[DFT-r2SCAN] SrRuIrO₆ (strontium ruthenium iridium oxide) (P312): bulk over shear modulus = 2.53, longitudinal sound speed = 4.96 km/s, transverse sound speed = 2.52 km/s, mean sound speed = 2.83 km/s, Debye temperature = 350 K, minimum lattice thermal conductivity = 0.96 W/(m K)
[DFT-r2SCAN] LaIr₃P (lanthanum iridium phosphide) (I4mm) (remark: metallic, and in good metals electrons carry most of the heat): bulk over shear modulus = 2.62, longitudinal sound speed = 4.69 km/s, transverse sound speed = 2.36 km/s, mean sound speed = 2.64 km/s, Debye temperature = 303 K, minimum lattice thermal conductivity = 0.78 W/(m K)
[DFT-r2SCAN] Ba₃CaLa₂Cu₆O₁₃ (Cm): bulk over shear modulus = 2.22, longitudinal sound speed = 5.17 km/s, transverse sound speed = 2.74 km/s, mean sound speed = 3.06 km/s, Debye temperature = 376 K, minimum lattice thermal conductivity = 1.0 W/(m K)
[DFT-r2SCAN] CaIr3Ga2 (P6/mmm) (remark: metallic, and in good metals electrons carry most of the heat): bulk over shear modulus = 2.07, longitudinal sound speed = 4.84 km/s, transverse sound speed = 2.62 km/s, mean sound speed = 2.93 km/s, Debye temperature = 338 K, minimum lattice thermal conductivity = 0.84 W/(m K)
[DFT-r2SCAN] Sc₄CoIr₂Zn intermetallic (R3̄m) (remark: metallic, and in good metals electrons carry most of the heat): bulk over shear modulus = 2.23, longitudinal sound speed = 4.95 km/s, transverse sound speed = 2.62 km/s, mean sound speed = 2.93 km/s, Debye temperature = 340 K, minimum lattice thermal conductivity = 0.86 W/(m K)
[r²SCAN+rVV10] C2H18N8O8P2 (P-1): bulk over shear modulus = 1.76, longitudinal sound speed = 4.33 km/s, transverse sound speed = 2.46 km/s, mean sound speed = 2.74 km/s, Debye temperature = 400 K, minimum lattice thermal conductivity = 1.2 W/(m K)
[DFT-r2SCAN] TaCu₄Au₅ intermetallic (P4/mmm) (remark: metallic, and in good metals electrons carry most of the heat): bulk over shear modulus = 4.17, longitudinal sound speed = 3.74 km/s, transverse sound speed = 1.60 km/s, mean sound speed = 1.80 km/s, Debye temperature = 217 K, minimum lattice thermal conductivity = 0.63 W/(m K)
[r²SCAN+rVV10] InGaBi2 (C2/m) (remark: metallic, and in good metals electrons carry most of the heat): bulk over shear modulus = 2.17, longitudinal sound speed = 2.81 km/s, transverse sound speed = 1.50 km/s, mean sound speed = 1.68 km/s, Debye temperature = 165 K, minimum lattice thermal conductivity = 0.35 W/(m K)
[DFT-r2SCAN] ThNi₂Al₃ intermetallic (P6/mmm) (remark: metallic, and in good metals electrons carry most of the heat): bulk over shear modulus = 1.57, longitudinal sound speed = 5.79 km/s, transverse sound speed = 3.39 km/s, mean sound speed = 3.76 km/s, Debye temperature = 441 K, minimum lattice thermal conductivity = 1.1 W/(m K); vs observed: Debye temperature 566.6 K (Haucke compound, polycrystal, calorimetric, under 2% second phase, low-temperature calorimetry)
[DFT-r2SCAN] Pd₂OCl₂ (I4₁/amd): bulk over shear modulus = 4.16, longitudinal sound speed = 3.82 km/s, transverse sound speed = 1.63 km/s, mean sound speed = 1.84 km/s, Debye temperature = 202 K, minimum lattice thermal conductivity = 0.53 W/(m K)
[r²SCAN+rVV10] Ca₃YSb₂ (calcium yttrium antimonide) (Immm) (remark: metallic, and in good metals electrons carry most of the heat): bulk over shear modulus = 1.43, longitudinal sound speed = 4.53 km/s, transverse sound speed = 2.73 km/s, mean sound speed = 3.02 km/s, Debye temperature = 287 K, minimum lattice thermal conductivity = 0.57 W/(m K)
[DFT-r2SCAN] Ca₂MgSi₂O₇ (P2₁/c): bulk over shear modulus = 1.51, longitudinal sound speed = 6.40 km/s, transverse sound speed = 3.80 km/s, mean sound speed = 4.21 km/s, Debye temperature = 543 K, minimum lattice thermal conductivity = 1.5 W/(m K)
[r²SCAN+U] BiVO(PO4) (P-1): bulk over shear modulus = 1.93, longitudinal sound speed = 4.77 km/s, transverse sound speed = 2.64 km/s, mean sound speed = 2.94 km/s, Debye temperature = 373 K, minimum lattice thermal conductivity = 1.0 W/(m K)
[DFT-r2SCAN] Sr₃LaPd₈ intermetallic (R3m) (remark: metallic, and in good metals electrons carry most of the heat): bulk over shear modulus = 2.99, longitudinal sound speed = 4.00 km/s, transverse sound speed = 1.92 km/s, mean sound speed = 2.16 km/s, Debye temperature = 237 K, minimum lattice thermal conductivity = 0.59 W/(m K)
[DFT-r2SCAN] SrCoAgP (P4/nmm) (remark: metallic, and in good metals electrons carry most of the heat): bulk over shear modulus = 2.35, longitudinal sound speed = 4.14 km/s, transverse sound speed = 2.16 km/s, mean sound speed = 2.41 km/s, Debye temperature = 264 K, minimum lattice thermal conductivity = 0.64 W/(m K)
[r²SCAN+rVV10] C₂₄H₃₄CoN₂O₁₀ (P1̄): bulk over shear modulus = 2.18, longitudinal sound speed = 4.24 km/s, transverse sound speed = 2.26 km/s, mean sound speed = 2.53 km/s, Debye temperature = 370 K, minimum lattice thermal conductivity = 1.2 W/(m K)
[r²SCAN+rVV10] Sr₂CaBiP (strontium calcium bismuth phosphide) (P4/mmm): bulk over shear modulus = 1.37, longitudinal sound speed = 4.10 km/s, transverse sound speed = 2.49 km/s, mean sound speed = 2.75 km/s, Debye temperature = 250 K, minimum lattice thermal conductivity = 0.47 W/(m K)
[DFT-r2SCAN] LaMg₂Au₄Zn intermetallic (R3̄m) (remark: metallic, and in good metals electrons carry most of the heat): bulk over shear modulus = 3.57, longitudinal sound speed = 3.33 km/s, transverse sound speed = 1.50 km/s, mean sound speed = 1.69 km/s, Debye temperature = 185 K, minimum lattice thermal conductivity = 0.48 W/(m K)
[DFT-r2SCAN] Sr2CuO3 (Immm): bulk over shear modulus = 1.78, longitudinal sound speed = 5.87 km/s, transverse sound speed = 3.33 km/s, mean sound speed = 3.70 km/s, Debye temperature = 452 K, minimum lattice thermal conductivity = 1.2 W/(m K); vs observed: Debye temperature 470.8 K (calorimetric, relaxation calorimetry)
[DFT-r2SCAN] HfZn2Ga (P4/mmm) (remark: metallic, and in good metals electrons carry most of the heat): bulk over shear modulus = 1.52, longitudinal sound speed = 4.74 km/s, transverse sound speed = 2.80 km/s, mean sound speed = 3.10 km/s, Debye temperature = 367 K, minimum lattice thermal conductivity = 0.91 W/(m K)
[DFT-r2SCAN] Ti₃Rh₅ intermetallic (Cmmm) (remark: metallic, and in good metals electrons carry most of the heat): bulk over shear modulus = 2.40, longitudinal sound speed = 6.09 km/s, transverse sound speed = 3.15 km/s, mean sound speed = 3.53 km/s, Debye temperature = 432 K, minimum lattice thermal conductivity = 1.2 W/(m K)
[r²SCAN+rVV10] monoclinic As₂Te₃: bulk over shear modulus = 1.43, longitudinal sound speed = 2.90 km/s, transverse sound speed = 1.74 km/s, mean sound speed = 1.93 km/s, Debye temperature = 186 K, minimum lattice thermal conductivity = 0.37 W/(m K); vs observed: transverse speed of sound 1 km/s (single crystal), Debye temperature 179 K (polycrystal, calorimetric, low-temperature specific heat); As2Te3 (amorphous): longitudinal speed of sound 1.6 km/s (295 K, stress wave across film thickness, picosecond pump-probe)
[DFT-r2SCAN] Eu₂H₃Cl (P3̄m1): bulk over shear modulus = 1.56, longitudinal sound speed = 3.68 km/s, transverse sound speed = 2.16 km/s, mean sound speed = 2.40 km/s, Debye temperature = 284 K, minimum lattice thermal conductivity = 0.71 W/(m K)
[DFT-r2SCAN] ScHfPtCu (F-43m) (remark: metallic, and in good metals electrons carry most of the heat): bulk over shear modulus = 3.03, longitudinal sound speed = 4.28 km/s, transverse sound speed = 2.05 km/s, mean sound speed = 2.30 km/s, Debye temperature = 265 K, minimum lattice thermal conductivity = 0.69 W/(m K)